First-principles data

compound  symmetry  system  method  result  experiment
MgBaB2O5  C2  +0.5% biaxial strain in the (100) plane  r²SCAN  calculated minimum direct energy gap 5.352 eV  -
KVOBr3Cl  P1  +1.5% biaxial strain in the (001) plane, other dimensions held  DSH  calculated minimum direct energy gap 3.691 eV  -
ordered Ga2Te1.5Se1.5  P1  at 2 GPa  HISS  calculated minimum direct energy gap 2.389 eV  -
ZnPbTe2  P-4m2  -  HISS  calculated minimum direct energy gap 1.503 eV; mh* (harmonic average over directions) 0.492 m₀  -
Ga3PAs2  I-4m2  -  HSE  calculated minimum direct energy gap 1.725 eV  -
Ca2CN2BrI  Cm  -  r²SCAN  calculated minimum direct energy gap 4.362 eV  -
FeNaO3  R-3  -  GGA-PBEsol  calculated minimum direct energy gap 0.844 eV  -
SnO2  P21  -  WC  calculated minimum direct energy gap 2.183 eV  SnO2 (P42/mnm): band gap = 3.6 eV (300 K, optical)
KAs4O6Br  P6/mmm  -  HSE  calculated minimum direct energy gap 4.537 eV  -
strontium gallate  Pnma  -  RS-DDH  calculated minimum direct energy gap 5.444 eV  -
ordered In0.75Al0.25Sb0.75As0.25  Cm  -1.5% uniaxial strain along [100], other dimensions held  EV93  calculated minimum direct energy gap 0.470 eV  -
K5PS  P4/mmm  -  GGA-PBEsol  calculated minimum direct energy gap 0.635 eV  -
sodium disulfide  Immm  -  HSE  calculated minimum direct energy gap 2.690 eV  -
Cs2Cu2Cl2IBr  Amm2  +4.5% uniaxial strain along [001], other dimensions held  GGA-PBEsol  calculated minimum direct energy gap 1.632 eV  -
cubic magnesium hexafluorozirconate  -  -  HSE  calculated minimum direct energy gap 9.192 eV  -
InCdPS  R3m  -  evGW0@r²SCAN  calculated minimum direct energy gap 1.650 eV  -